DFT-PBE run on VAgK2S4 (space group Fddd, orthorhombic) finished: E_form = -1.0 eV/atom
LAK run on L10 iron platinum (space group P4/mmm, tetragonal) finished: E_form = -0.4 eV/atom; vs measured: formation enthalpy = -45.9 kJ/mol (give or take 0.02)
DFT-PBEsol run on rhombohedral bismuth iodide finished: E_form = -0.4 eV/atom; vs measured: formation enthalpy = -150.7 kJ/mol (298 K)
revPBE run on diindium tritelluride (In2Te3) (space group Imm2, orthorhombic) finished: E_form = -0.3 eV/atom; vs measured: In2Te3 (F-43m): formation enthalpy = -192 kJ/mol
optB86b-vdW run on zircon-type yttrium arsenate finished: E_form = -2.5 eV/atom
optB88-vdW run on Hg3AsS4Cl (space group P6_3mc, hexagonal) finished: E_form = -0.3 eV/atom
MS2 run on ilmenite cobalt metatitanate finished: E_form = -2.3 eV/atom; vs measured: formation enthalpy = -1207 kJ/mol (298 K)
BLYP run on MoF5 (space group C2/m) (remark: it relaxed far from the starting structure) finished: E_form = -2.6 eV/atom; vs measured: formation enthalpy = -1387.4 kJ/mol (monoclinic, 298 K)
optB88-vdW run on CrSb2 (space group Pnnm) finished: E_form = 0.1 eV/atom
r2SCAN0 run on CdSmCsSe3 (space group Cmcm, orthorhombic) finished: E_form = -1.7 eV/atom
revPBE+D3 run on ytterbium(II) chloride (YbCl2) (space group Pbca, orthorhombic) finished: E_form = -2.4 eV/atom; vs measured: formation enthalpy = -800 kJ/mol (298 K)
RPBE run on Au2V (space group Cmcm, orthorhombic) finished: E_form = -0.1 eV/atom
revPBE+D3 run on orthorhombic calcium metagermanate perovskite finished: E_form = -2.3 eV/atom; vs measured: CaGeO3 (P-1): formation enthalpy = -1280 kJ/mol, or -2.66 eV/atom (298 K, thermochemical tables)
PET-OMATPES (a learned potential that was trained on r2SCAN), at its own relaxed structure and not DFT's run on iridium sesquisulfide (Ir2S3) (space group Pbcn, orthorhombic) finished: E_form = -0.5 eV/atom; vs measured: formation enthalpy = -56 kcal/mol, or -0.486 eV/atom (298 K)
revPBE run on Li4GeS4 (space group Pnma) finished: E_form = -1.0 eV/atom
AM05 run on SnGaKSe4 (space group I222, orthorhombic) finished: E_form = -0.7 eV/atom